Calculated properties

Al2PAs (R3m, No. 160) (biaxially strained by +4.5% in the (0001) plane) was studied in GFN1-xTB (tight binding), where its strain energy per atom equals 35.22 meV per atom and its mean biaxial stress (tension positive) equals 5.414 GPa. Within PBE, MgZnO2 (R-3m, No. 166) is found to have a ΔHf of -2.1 eV per atom. Al2B2N3As (P-6m2, No. 187) was studied in rev-vdW-DF2, where its ΔHf equals -0.2 eV per atom. Within WC, Zr6Al2CO (C2/m) (+2.4% biaxial strain in the (001) plane) is found to have a calculated bandgap of 0.0 eV. Within PBE, Ag6SiMoO8 (R3, No. 146) is found to have a cell volume per atom of 16 A^3/atom. GeC3O8 (C2, No. 5) (biaxially strained by +3% in the (001) plane) was studied in r2SCAN, where its cell volume per atom equals 9 A^3/atom. A two-dimensional structure of InNbS4 was studied in PBE, where its average nearest-neighbor distance equals 2.497 Å, its vertical distance between the top and bottom atoms equals 2.926 Å, its lattice parameter along the a axis equals 3.567 Å, its lattice constant b equals 6.565 Å and its ⟨dNN⟩ (In site, 6-fold coordination) equals 2.645 Å. ZrTiH2 (Pmmm, No. 47) (biaxially strained by -1% in the (010) plane) was studied in PBE, where its largest Ti–ligand distance in the first coordination shell equals 1.881 Å and its relative change in the (010) interplanar spacing equals 0.908 %. Measurements on SrCaGe (Pnma) find a volume of 30.77 Å³/atom (diffraction). Within PET-OMAD-S (machine-learned potential), SrCaGe (Pnma, No. 62) is found to have a cell volume per atom of 30 A^3/atom. Within r2SCAN, a two-dimensional structure of SnGeBi4Te8 (under an in-plane biaxial strain of +3.6%) is found to have a strain energy per atom of 18.13 meV per atom and a mean in-plane stress (σxx + σyy)/2 (negative in compression) of 3.234 N/m. VCrSi2 (P21, No. 4) was studied in PBEsol, where its cell volume per atom equals 12 A^3/atom. Within AM05, InPbO2 (P4/mmm, No. 123) is found to have a cell volume per atom of 16 A^3/atom. Within Tersoff (force field), CSi7 (Cm, No. 8) (biaxially strained by +0.75% in the (001) plane) is found to have a strain energy per atom of 1.075 meV per atom and a mean biaxial stress (tension positive) of 1.341 GPa. Within HSE06@PBE, PbHgS2 (P3m1, No. 156) is found to have a calculated Eg (direct) of 1.624 eV. HfSiC2 (P-4m2, No. 115) was studied in LAK, where its ΔHf equals -0.1 eV per atom. Y2Sc5N7 (Immm, No. 71) was studied in MACE-MPA-0 (machine-learned potential) (remark: without LO-TO splitting), where its ω_max(Γ) equals 608 cm⁻¹. ScGaO3 (R-3, No. 148) (R-3 ordering, 38% unlike pairs) was studied in PBEsol, where its cell volume per atom equals 11 A^3/atom. Within rev-vdW-DF2, InB2N3 (Fmm2, No. 42) is found to have a lattice parameter along the a axis of 6.316 Å, a lattice constant b of 8.512 Å, a unit cell dimension c of 4.898 Å, a crystallographic density Dx of 4.501 g/cm^3 and an average nearest-neighbor distance of 1.565 Å. Within BLYP, Ge2ZrTiO6 (Fm-3m, No. 225) is found to have a ΔHf of -2.2 eV per atom. Within PBEsol, W3MoO12 (Pmm2) (-1.5% uniaxial strain along [010]) is found to have a calculated Eg (direct) of 0.349 eV. Sr2FeSbO6 (C2/m) was studied in r2SCAN, where its net magnetic moment μ equals 0.0 μ_B/atom. Ti (P6/mmm, No. 191) was studied in r2SCAN (remark: doubtful: it includes the strain energy of another functional's geometry), where its energy relative to bcc equals -157.0 meV per atom. Within r2SCAN+rVV10, BaSrHfSnO6 (Pmmm, No. 47) is found to have an electron band mass of 0.36 m0. Within PBEsol, TaNbS5 (P21/m, No. 11) (remark: doubtful: it relaxed to a cell whose proportions differ from the given one's by over 8%) is found to have a ΔHf of -0.7 eV per atom. Mo6Ni11C5 (C2/m, No. 12) was studied in PBE, where its highest spin moment of any atom equals 0.000 μB. AlBAs2 (Cm, No. 8) was studied in PET-MAD-S 1.6 (machine-learned potential), where its cell volume per atom equals 19 A^3/atom. Within PBEsol, TaNbMo2Co8 (P3m1, No. 156) (under uniaxial strain of +1% in the [1-100] direction) is found to have a density of states within about 0.4 eV of the Fermi energy of 1.482 states/eV per atom, a spin polarization near the Fermi level of -4.28 %, a highest spin moment of any atom of 0.356 μB, a strain energy per atom of 1.375 meV per atom and a stress along the uniaxial loading direction (positive for tension) of 3.636 GPa. Ti2V2S7Se (Pm) was studied in optB88-vdW, where its net magnetic moment μ equals 0.1 μ_B/atom. ScCu2InO4 (P-3m1, No. 164) was studied in PBEsol, where its electron band mass equals 0.47 m0. Pt3S2Se4 (P-3m1, No. 164) was studied in PBE+D3(BJ) (remark: doubtful), where its density of states within about 0.2 eV of the Fermi energy equals 0.178 states/eV per atom. Measurements on unstrained K2TiF6 (trigonal, P-3m1) find a highest zone-centre phonon of 614 cm⁻¹ (powder, Raman and INS). K2TiF6 (P-3m1, No. 164) (+1.5% [11-20]/[1-100] shear strain) was studied in PBEsol (remark: without LO-TO splitting), where its ω_max(Γ) equals 591 cm⁻¹. Within PBE, TaCo2Ag (P4/mmm) (remark: doubtful) is found to have a density of states within about 0.2 eV of the Fermi energy of 0.167 states/eV per atom.